At the BEEF-vdW level, Cr (Im-3m) (remark: in its own antiferromagnetic order) shows a magnetic moment of 0.00 μB per atom.
At the optB88-vdW level, terbium tetraboride (No. 127) shows a shear modulus of a randomly oriented polycrystal of 145 GPa, a polycrystalline Young's modulus E of 343 GPa, a ν_iso of 0.185, an elastic stiffness c11 of 443 GPa, an elastic stiffness c12 of 79.7 GPa and an elastic stiffness c13 of 39.5 GPa.
As measured, OsO2 (P42/mnm) has a volume of 10.75 Å³/atom (diffraction). According to LDA, rutile-type osmium dioxide has a V/N of 10.3 Å^3/atom.
Measurements on Fe3O4 (Fd-3m) find a saturation moment per atom of 0.586 μB (magnetite, 0 K). According to optB88-vdW, magnetite (Fe3O4) (Fd-3m) has a magnetic moment of 0.57 μB per atom.
At the r²SCAN+D3 level, Ti3GeC2 (P63/mmc) shows a formation energy from the elements of -0.98 eV/atom.
At the RPA level, Heusler Pd2ZrSn (r2SCAN-optimized structure) (remark: from hcp Zr and white Sn) shows a formation energy from the elements of -0.84 eV/atom.
According to LAK, GdCOB (No. 8) has a formation energy from the elements of -3.22 eV/atom.
According to r²SCAN, Ca2CuO3 (Immm) (remark: in its own antiferromagnetic order) has a magnetic moment of 0.00 μB per atom.
At the PBE level, TlAgSe2 (No. 162) shows a formation energy from the elements of 0.07 eV/atom.
According to r²SCAN-L, 1T-titanium diselenide (No. 164) (remark: without LO-TO splitting) has a highest optical phonon frequency at Γ of 292 cm-1.
In the lab, MnO (Fm-3m) shows a band gap of 3.6 eV (manganosite). At the CAM-B3LYP level, rocksalt manganese(II) oxide (lattice parameters and atomic positions from r2SCAN+U) shows a calculated electronic band gap of 6.16 eV.
In the lab, LaNi (Cmcm) shows a = 3.907, b = 10.81, c = 4.396 Å (on the paper's own axes). According to B3LYP, LaNi (No. 63) has a cell length a of 3.872 Å, a cell length b of 11.282 Å and a unit-cell edge length c of 4.410 Å.
When CaAl2 (Fd-3m) is measured, the volume is 21.49 Å³/atom (diffraction). According to PET-MAD (a learned potential that was trained on r²SCAN), at its own relaxed structure and not DFT's, C15 CaAl2 (No. 227) has a V/N of 21.3 Å^3/atom.
At the r²SCAN level, double perovskite strontium yttrium tantalate (using the r2SCAN-rVV10 relaxed structure) (remark: of the electrons alone, at long wavelengths) shows an index of refraction (n) of 2.01 and a n_max − n_min of 0.0103.
In the lab, Co2TiSn (Fm-3m) shows a = 6.073 Å (L2_1). At the PBE0 level, Heusler Co2TiSn (Fm-3m) shows a cell length a of 6.084 Å.
According to HSE06, CaCuP2O7 (No. 14) (remark: of the electrons alone, at long wavelengths) has an index of refraction (n) of 1.67 and a n_max − n_min of 0.0582.
In experiments on LiBa4Ga5Se12 (P-421c), the volume is 27.35 Å³/atom (93 K, diffraction). According to r²SCAN, LiBa4Ga5Se12 (No. 114) has a V/N of 28.1 Å^3/atom.
According to RPBE, 1T-vanadium diselenide (No. 164) (remark: in its own antiferromagnetic order) has a magnetic moment of 0.00 μB per atom.
Measurements on Ba2MgWO6 (Fm-3m) find a static permittivity of 19 (complex perovskite, at microwave frequency). At the r²SCAN level, cubic double perovskite barium magnesium tungstate shows a static k value of 20.2.
At the vdW-DF-cx level, V5Ge3 (No. 140) shows a m_spin(V) of 0.00 μ_B.
As measured, B4C (R-3m) has a formation enthalpy of -71 kJ/mol (298 K). At the optB88-vdW level, rhombohedral boron carbide shows a formation energy from the elements of -0.05 eV/atom.
In the lab, CdCr2Se4 (Fd-3m) shows a volume of 22.07 Å³/atom (diffraction). According to PBE+U, spinel cadmium chromium selenide has a V/N of 23.4 Å^3/atom.
According to r²SCAN+D4, CuV2S4 (No. 227) has a formation energy from the elements of -1.01 eV/atom.
In the lab, LiVO2 (R-3m) shows a = 2.84, c = 14.7 Å (α-NaFeO2 type). At the r²SCAN+rVV10 level, layered LiVO2 shows a cell length a of 2.881 Å and a unit-cell edge length c of 14.511 Å.